{"compound": "rhombohedral YAlO3", "space_group": "R-3c", "system": "[0001] axis strained by +1.5%, remaining dimensions unchanged", "method": "GGA-PBEsol", "lowest optical phonon frequency at Γ (imaginary shown as negative) [cm-1]": -47.73, "relative permittivity εr (electronic contribution, averaged over directions)": 4.279, "observed": "unstrained YAlO3 (orthorhombic distorted perovskite (Pbnm), Pnma): electronic permittivity = 3.677 (single crystal, along a, 300 K, spectroscopic ellipsometry)"}